Computed values

Calculations on PdHgRb2Cl6 in I4/mmm with r2SCAN+rVV10 yield an average volume per atom of 27.8 Å³/atom.
With DFT (r2SCAN), we obtain for 12R-AlLiK2F6 a calculated electronic band gap of 8.60 eV.
Calculations on Y2CaO4 in Cmc2_1 with DFT (r2SCAN) yield an average volume per atom of 13.8 Å³/atom.
With DFT (r2SCAN), we obtain for MoVBr6 in P4_2/m an enthalpy of formation of -0.96 eV per atom.
With DFT (r2SCAN), we obtain for WC in P6_3/mmc an average volume per atom of 10.2 Å³/atom. Experiment gives WC (P-6m2) a volume of 10.32 Å³/atom (diffraction).
Calculations on V6O13 in C2/m with DFT (r2SCAN) yield an enthalpy of formation of -2.51 eV per atom. Experiment gives it a formation enthalpy of -1062 kcal/mol (298 K).
Calculations on B2 CuPd with DFT (r2SCAN) yield a B_0 of 174 GPa.
Calculations on Mo2CrO6 in P2_1/c with DFT (PBE) yield an average volume per atom of 10.8 Å³/atom.
Calculations on FeAs3O6 in R3c with r2SCAN+U (remark: the magnetic order is undecided) yield a total magnetic moment per atom of 0.00 μB/atom.
Calculations on elpasolite YNaRb2F6 with r2SCAN+rVV10 yield a calculated electronic band gap of 7.61 eV.
Calculations on monoclinic Cd3TeO6 with an optimally tuned hybrid (PBE-based) yield a short-range HFX fraction α_SR (tuned) of 23.5 % and a second central moment of the Wannier function used in the tuning procedure of 0.96 Å².
Calculations on Ni5LaSi3 in Cmcm with DFT (r2SCAN) yield a crystallographic density D_x of 6.84 g/cm³, an E_compound − E_competing phases of -51 meV/atom, a crystal binding energy relative to isolated atoms of 5.28 eV per atom and a DOS at the Fermi level of 0.42 per eV per atom.
Calculations on TiLa2H2O4 in I4/mmm with DFT (r2SCAN) yield an average volume per atom of 12.4 Å³/atom.
Calculations on FeF2 in P-3m1 with r2SCAN+rVV10 yield a total magnetic moment per atom of 0.00 μB/atom. In experiments on FeF2 (amorphous), the saturation moment per atom is 1.3 μB (film, approximate; saturated at high field, below 21 K, magnetization).
Calculations on CoAgCs3O4 in Immm with DFT (r2SCAN) yield a calculated electronic band gap of 1.34 eV.
With constrained RPA (on PBEsol's bands without spin), we obtain for VCaO3 in C2/c a cRPA Hubbard U for the frontier d bands of 3.0 eV, an on-site exchange interaction J of the frontier d bands in the constrained random-phase approximation of 0.39 eV, a cRPA U/W ratio of the frontier d bands of 1.32 and an interionic electron-transfer cost normalised to the hopping-induced spread of the orbitals of 1.05.
With r2SCAN+rVV10, we obtain for LiRbGe2S5 in P222_1 a total magnetic moment per atom of 0.00 μB/atom.
With r2SCAN+rVV10, we obtain for Sr3Al2P4 in C2/c an average volume per atom of 24.7 Å³/atom.
Calculations on TiO2 in C2/m with DFT (r2SCAN) yield an average volume per atom of 12.9 Å³/atom. In the lab, TiO2 (P42/mnm) shows a volume of 10.38 Å³/atom (diffraction).
Calculations on Ni3MnNdB in P6/mmm with DFT (r2SCAN) yield a crystallographic density D_x of 7.96 g/cm³ and a DOS at the Fermi level of 0.476 per eV per atom.
With DFT (PBE), we obtain for IrLuGe in Pnma a crystallographic density D_x of 13.42 g/cm³, a crystal binding energy relative to isolated atoms of 5.99 eV per atom and a DOS at the Fermi level of 0.31 per eV per atom.
With r2SCAN+U, we obtain for Cs3NiO6 in C2 a maximum on-site magnetic moment of 0.77 μB, a saturation magnetization of 0.00 T and an energy gain of the FM state over the most stable alternative spin configuration of -3 meV per magnetic atom.
Calculations on AgCuS in Cmcm with DFT (r2SCAN) yield a crystallographic density D_x of 6.15 g/cm³, an E_compound − E_competing phases of 17 meV/atom and a crystal binding energy relative to isolated atoms of 3.41 eV per atom. Experimentally, AgCuS (Cmcm) has a density of 6.26 g/cm³ (stromeyerite).
With DFT (r2SCAN), we obtain for SrLa4Sb4Te in I4/mmm a calculated electronic band gap of 0.00 eV.
With r2SCAN+rVV10, we obtain for Sn2GaEu2Li in P3m1 (remark: the magnetic order is undecided) a maximum on-site magnetic moment of 6.85 μB, a saturation magnetization of 1.07 T, an abs(P(E_F)) of 74 % and an energy gain of the FM state over the most stable alternative spin configuration of 1 meV per magnetic atom.
With DFT (r2SCAN), we obtain for Ta2LuTlO8 in C2 an average volume per atom of 12.1 Å³/atom.
Calculations on RbSbF6 in R-3 with PBE0 yield a calculated minimum direct energy gap of 8.52 eV, a crystallographic density D_x of 3.76 g/cm³ and an E_compound − E_competing phases of -271 meV/atom.
With r2SCAN+U, we obtain for K3TiCl2F4 in P4/mmm an enthalpy of formation of -2.95 eV per atom.
With DFT (r2SCAN), we obtain for Ir2NiTa in P4/mmm a maximum on-site magnetic moment of 0.47 μB, a saturation magnetization of 0.15 T, an abs(P(E_F)) of 32 % and an energy gain of the FM state over the most stable alternative spin configuration of 28 meV per magnetic atom.
Calculations on Co3Fe4Ge in Im-3m with DFT (r2SCAN) yield a total magnetic moment per atom of 2.12 μB/atom.
Calculations on AuLu3N in Pm-3m with DFT (PBE) yield an enthalpy of formation of -0.98 eV per atom.
Calculations on Na3SiO4 in P1 with a learned potential, on a structure that the potential relaxed and DFT didn't yield a MLIP-relaxed volume (no DFT relaxation) of 12.17 Å³/atom, a formation energy from a machine-learning potential on its own relaxed structure without DFT relaxation of -2.281 eV per atom and a machine-learned force field energy above the hull of competing phases (MLFF-optimised geometry, not optimised by DFT) of 65 meV/atom.